## BeCu2 (I4/mcm)
DFT-r2SCAN results
shear modulus: 61 GPa
Young's modulus: 161 GPa

## La4NiPtSb4 (P-6m2)
DFT-r2SCAN results
shear modulus: 32 GPa
Young's modulus: 84 GPa

## chromium sesquioxide (R-3c)
r2SCAN+rVV10 results
shear modulus: 118 GPa
Young's modulus: 304 GPa
experiment: shear modulus 129 GPa, Young's modulus 276 GPa (probably elevated)

## Ce2Ti7N11 (C2/m)
DFT-PBE results
shear modulus: 141.5 GPa
Young's modulus: 351 GPa

## BaTi2SnO6 (P4mm)
DFT-r2SCAN results
shear modulus: 35 GPa
Young's modulus: 89 GPa

## ReNF (P21/c)
DFT-r2SCAN results
shear modulus: 99 GPa
Young's modulus: 256 GPa

## HfS4ScTl (Cmc21)
r2SCAN+rVV10 results
shear modulus: 34.3 GPa
Young's modulus: 87.7 GPa

## BaIn2Sb2 (P63/mmc)
r2SCAN+rVV10 results
shear modulus: 23 GPa
Young's modulus: 58 GPa

## C16Cl6PdRb4 (Cm)
r2SCAN+rVV10 results
shear modulus: 37 GPa
Young's modulus: 91 GPa

## La2BiO2 (I4/mmm)
DFT-r2SCAN results
shear modulus: 31 GPa
Young's modulus: 81 GPa

## Al4BaCoSi2 (P4/mmm)
DFT-r2SCAN results
shear modulus: 59 GPa
Young's modulus: 146 GPa

## sodium borofluoride (P3121)
DFT-r2SCAN results
shear modulus: 14.9 GPa
Young's modulus: 38 GPa

## sodium holmium tetrafluoride (P4/nbm)
r2SCAN+rVV10 results
shear modulus: 32.8 GPa
Young's modulus: 85.8 GPa

## Zr7Ni2Te2 (Imm2)
DFT-r2SCAN results
shear modulus: 47 GPa
Young's modulus: 123 GPa

## GeMg6Sn2 (P-3m1)
DFT-r2SCAN results
shear modulus: 39.3 GPa
Young's modulus: 93 GPa

## cobalt(III) oxide hydroxide (Pnma), nonmagnetic calculation
r2SCAN+U results
shear modulus: 111 GPa
Young's modulus: 273 GPa

## NiBe7C2 (I4/mmm)
DFT-r2SCAN results
shear modulus: 185 GPa
Young's modulus: 417 GPa

## MnP-type WP (Pnma)
DFT-PBE results
shear modulus: 119 GPa
Young's modulus: 303 GPa

## Cd3CsTe4Tl (Ima2)
r2SCAN+rVV10 results
shear modulus: 7.9 GPa
Young's modulus: 20.8 GPa

## BaK2O7Ta2 (I4mm)
DFT-r2SCAN results
shear modulus: 70 GPa
Young's modulus: 178 GPa

## sodium hydroselenide (Cc)
DFT-r2SCAN results
shear modulus: 3 GPa
Young's modulus: 7 GPa

## GdPd2S (Cmcm)
DFT-r2SCAN results
shear modulus: 28 GPa
Young's modulus: 76 GPa

## Ac2AlTiO6 (I4/mmm)
r2SCAN+U results
shear modulus: 89 GPa

## B6Cs (Pm-3m)
DFT-PBE results
shear modulus: 102.2 GPa
Young's modulus: 242 GPa

## CsCl-type Mg0.5Hg0.5
DFT-r2SCAN results
shear modulus: 12.7 GPa
Young's modulus: 35 GPa

## Be2Os3Ru2Ti3 (R-3m)
DFT-r2SCAN results
shear modulus: 94 GPa
Young's modulus: 250 GPa

## CoIrLaSi2 (I-4m2)
DFT-PBE results
shear modulus: 86.2 GPa
Young's modulus: 213 GPa

## In8NiZr2 (P4/mmm), nonmagnetic calculation
DFT-r2SCAN results
shear modulus: 26 GPa
Young's modulus: 72 GPa

## AgAsCs2 (Cmcm)
DFT-r2SCAN results
shear modulus: 7 GPa
Young's modulus: 18 GPa

## La2Eu2C2Cl5 (Immm)
r2SCAN+rVV10 results
shear modulus: 23.3 GPa
Young's modulus: 60 GPa

## EuNb3S6 (P6322)
DFT-r2SCAN results
shear modulus: 44 GPa
Young's modulus: 109 GPa

## CrPReRu (I-4), nonmagnetic calculation
DFT-r2SCAN results
shear modulus: 104 GPa
Young's modulus: 280 GPa